crystal & symmetry & case & theory & remark & result & experiment \\
\hline
BaVO2S & Pmm2 & +0.75% uniaxial strain along [010] & PBEsol & - & magnetic moment 0.2 Bohr magnetons per atom & - \\
Hf$_{2}$Ag & I4/mmm & - & AM05 & - & mean density of states in a window of roughly ±0.2 eV centred on E$_{F}$ 0.410 states/eV per atom; average v$_{F}$ 4.758 10⁵ m/s & - \\
GeSb$_{2}$S$_{2}$Te$_{2}$ & R3m & +2% biaxial strain in the (0001) plane & LDA & - & theoretical electronic band gap 0.5 eV & - \\
TiTaAl6 & P4/mmm & -0.5% biaxial strain in the (001) plane & PET-MAD-S 1.6 (machine-learned potential) & - & total energy per atom referenced to zero strain 0.668 meV per atom; direction-averaged in-plane stress σ$_{ip}$ (positive for tension) -1.402 GPa & - \\
trigonal LiCaLaHf₃O₉ & P3m1, trigonal & - & PBE & - & volume 14 Å³/atom & - \\
ZrTi$_{3}$O$_{8}$ & P$\bar{4}$m2 & -1.2% biaxial strain in the (001) plane & PBE & - & total energy per atom referenced to zero strain 3.026 meV per atom; direction-averaged in-plane stress σ$_{ip}$ (positive for tension) -3.083 GPa & - \\
Co4HfZrSi4 & Cmmm & - & r2SCAN & - & mean density of states in a window of roughly ±0.2 eV centred on E$_{F}$ 0.435 states/eV per atom & - \\
LiInCl$_{4}$ & - & 2D sheet & HSE06 & - & valence band maximum below the vacuum level 9.1 eV & - \\
TiNbVSi$_{6}$ & P2 & - & r2SCAN & - & average nearest-neighbor distance at the 10-coordinate Nb site 2.664 angstrom & - \\
Ta$_{3}$Nb$_{2}$C$_{5}$ & C2/m & +2% uniaxial strain along [010], other dimensions held & r2SCAN & - & mean nearest-neighbour distance 2.227 angstrom; shortest bond length from C to its first coordination sphere 2.213 angstrom; maximum first-shell bond length around carbon 2.286 angstrom & - \\
Na2NCl & P-6m2 & - & r2SCAN & - & E$_{f}$ -1.0 eV per atom & - \\
Cu$_{2}$S & Pn$\bar{3}$m & +1.5% biaxial strain in the (001) plane & MACE-MPA-0 (machine-learned potential) & - & volume 20 Å³/atom & unstrained Cu2S (P43212): volume 15.02 Å³/atom (diffraction) \\
wurtzite LiCl & - & - & HSE06@PBE & - & theoretical electronic band gap 7.2 eV & LiCl (rock-salt, Fm-3m): band gap 9.5 eV (approximate) \\
FeNbO4 & F222 & - & HSE06 & - & maximum local spin moment 4.004 μ_B & - \\
Na5CoO4 & Pmn21 & - & PBE+U & - & maximum local spin moment 2.960 μ_B & - \\
YAlN$_{2}$ & C2/m & - & PBEsol & - & E$_{f}$ -1.3 eV per atom & - \\
GaAlSb$_{2}$ & R3m & - & PBE+D3 & doubtful: it includes the strain energy of another functional's geometry & E$_{f}$ -0.2 eV per atom & - \\
ZrSSe & - & 2D sheet, +2% biaxial strain in its plane & PBEsol & - & mean nearest-neighbour distance 2.605 angstrom; vertical distance between the top and bottom atoms 2.955 angstrom; shortest bond length from Se to its first coordination sphere 2.699 angstrom; maximum first-shell bond length around selenium 2.699 angstrom & - \\
LaIn3 & Pm-3m & - & PBE & - & G$_{VRH}$ 27.70 GPa; Young's modulus (Voigt–Reuss–Hill average) 69.99 GPa; elastic stiffness c11 82.90 GPa; elastic stiffness c12 32.51 GPa; elastic stiffness c44 29.51 GPa; polycrystalline Poisson's ratio ν (Hill average) 0.263 & - \\
SiGe & R$\bar{3}$m & +3% biaxial strain in the (10-10) plane & PET-OMat-S (machine-learned potential) & - & total energy per atom referenced to zero strain 18.85 meV per atom; direction-averaged in-plane stress σ$_{ip}$ (positive for tension) 4.372 GPa & - \\
trigonal Al2 Ga1 In1 N4 & P3m1 & - & r2SCAN & - & conduction-band effective mass 0.21 m_0 & - \\
Ga$_{2}$TeSe & - & 2D sheet, +3% uniaxial strain along a shortest lattice vector & HSE06 & - & theoretical electronic band gap 1.8 eV & - \\
Sr2MgIrO6 & Fm-3m & - & r2SCAN & not the ground state & magnetic moment 0.3 Bohr magnetons per atom & - \\
GePbC$_{2}$ & P$\bar{6}$m2 & - & LDA & - & lowest zone-center optical phonon frequency (negative if imaginary) -268.7 cm-1 & - \\
TiOF & R-3m & -1% biaxial strain in the (0001) plane & PBEsol & - & volume 10 Å³/atom & - \\
Fe3Ni3Se8 & C2/m & - & r2SCAN & - & magnetic moment 0.3 Bohr magnetons per atom & - \\
Pb$_{2}$ZrHfO$_{6}$ & R3m & +1.6% uniaxial strain along [0001] & PET-OMAD-S (machine-learned potential) & - & volume 14 Å³/atom & - \\
GeSi$_{7}$ & Pmm2 & +1.5% shear strain between [100] and [010] & LDA & without LO-TO splitting & top zone-centre optical mode 513 cm-1 & - \\
SnGe$_{2}$Si$_{3}$N$_{8}$ & Pm & - & PET-OMat-S (machine-learned potential) & - & Θ$_{D}$ (elastic) 588.5 K & - \\
InFeNiO$_{4}$ & R3m & - & PBE & - & volume 12 Å³/atom & - \\
BaCaZr2O6 & P4/mmm & at 4 GPa & PET-OMat-S (machine-learned potential) & - & volume 14 Å³/atom & - \\
Ba$_{3}$Mn$_{10}$O$_{17}$ & R$\bar{3}$m & - & r2SCAN & - & maximum local spin moment 4.290 μ_B & - \\